Computed values

According to r2SCAN+U+rVV10, Na4CuO3 (Cc) has a theoretical direct gap Eg^dir of 1.55 eV.

Experiment gives Ba2YNbO6 (Fm-3m) a band gap of 3.8 eV (powder, diffuse reflectance). According to HSE06, Ba2YNbO6 (Fm-3m) has a theoretical direct gap Eg^dir of 4.50 eV and a theoretical electronic band gap Eg with SOC included of 4.48 eV.

According to HSE06, tapiolite iron(II) tantalate has a theoretical direct gap Eg^dir of 2.54 eV.

According to HSE06, Gd3InO6 (gadolinium indium oxide) (Ia-3) has a theoretical direct gap Eg^dir of 3.71 eV and a theoretical electronic band gap Eg with SOC included of 3.61 eV.

According to HSE06+D3, Cs2Ag2ZrTe4 (C222) has a theoretical direct gap Eg^dir of 2.26 eV, a theoretical electronic band gap Eg with SOC included of 1.82 eV, a ρ_calc of 5.83 g/cm³ and an E_compound − E_competing phases of -20 meV per atom.

According to r2SCAN+U, Cs2VP4O13 (I4mm) has a theoretical direct gap Eg^dir of 2.94 eV.

At the HSE06 level, KY2CuS4 (potassium yttrium copper sulfide) (Cmcm) shows a theoretical direct gap Eg^dir of 2.08 eV.

At the HSE06 level, Al2GeS (I-42d) shows a theoretical direct gap Eg^dir of 2.14 eV.

At the HSE06 level, CaAsP2 (P-1) shows a theoretical direct gap Eg^dir of 0.36 eV.

According to HSE06, ZnGaPS (R3m) has a theoretical direct gap Eg^dir of 2.90 eV.

At the HSE06 level, Ca2PbSnTe4 (calcium lead tin telluride) (P4/mmm) shows a theoretical direct gap Eg^dir of 0.79 eV.

According to HSE06, CaGeN (C2/m) has a theoretical direct gap Eg^dir of 1.00 eV.

According to HSE06, BaMg2Sb2 (barium magnesium antimonide) (P-3m1) has a theoretical direct gap Eg^dir of 2.14 eV.

According to HSE06, SrNiTeO6 (P312) has a theoretical direct gap Eg^dir of 3.33 eV, a ρ_calc of 5.20 g/cm³ and an E_compound − E_competing phases of 54 meV per atom.

At the HSE06 level, strontium hydroxychloride (Sr(OH)Cl) (P6_3mc) shows a theoretical direct gap Eg^dir of 6.59 eV.

According to HSE06, BaSrSiO4 (P2_1/m) has a theoretical direct gap Eg^dir of 6.57 eV.

According to HSE06, AcSb (actinium antimonide) (Fm-3m) has a theoretical direct gap Eg^dir of 0.63 eV.

According to HSE06, Ba4Mg(CN2)4F2 (I-4) has a theoretical direct gap Eg^dir of 5.00 eV.

At the HSE06 level, Cd3BeTe4 (cadmium beryllium telluride) (P-43m) shows a theoretical direct gap Eg^dir of 2.10 eV and a theoretical electronic band gap Eg with SOC included of 1.80 eV.

According to HSE06, AgSnF6 (silver tin fluoride) (P-1) has a theoretical direct gap Eg^dir of 2.82 eV.

At the HSE06 level, Fe13Ti7O30 (iron titanium oxide) (P1) shows a theoretical direct gap Eg^dir of 0.73 eV.

At the HSE06 level, C14H7O3N2Cl2F (P-1) shows a theoretical direct gap Eg^dir of 3.26 eV.

According to HSE06, rubidium lithium molybdate (RbLiMoO4) (Cc) has a theoretical direct gap Eg^dir of 6.16 eV and a theoretical electronic band gap Eg with SOC included of 6.13 eV.

According to HSE06, BaSi6N8 (Imm2) has a theoretical direct gap Eg^dir of 4.93 eV.

At the HSE06 level, double perovskite Ba2MnMoO6 (Fm-3m) shows a theoretical direct gap Eg^dir of 2.27 eV.

At the HSE06 level, KSrCl3 (potassium strontium chloride) (R-3) shows a theoretical direct gap Eg^dir of 6.73 eV.

According to HSE06, sodium calcium phosphate (NaCaPO4) (Cmcm) has a theoretical direct gap Eg^dir of 6.66 eV.

At the HSE06 level, magnesium metaborate (MgB2O4) (C2/c) shows a theoretical direct gap Eg^dir of 9.00 eV.

Measurements on ZrGeTe4 (Cmc21) find an optical gap of 0.5 eV (roughly, an indirect gap, at room temperature, from a Tauc plot, on bulk flakes). According to HSE06, ZrGeTe4 (Cmc2_1) has a theoretical direct gap Eg^dir of 0.86 eV and a theoretical electronic band gap Eg with SOC included of 0.64 eV.

At the HSE06 level, Mg2O(OH)2 (P-3m1) shows a theoretical direct gap Eg^dir of 5.82 eV.

According to HSE06, KMnI3 (potassium manganese iodide) (P2_1/c) has a theoretical direct gap Eg^dir of 4.59 eV, a theoretical electronic band gap Eg with SOC included of 4.44 eV, a ρ_calc of 3.21 g/cm³ and an E_compound − E_competing phases of 12 meV per atom.

At the HSE06 level, Ga2Al4O9 (gallium aluminum oxide) (P-3c1) shows a theoretical direct gap Eg^dir of 6.68 eV.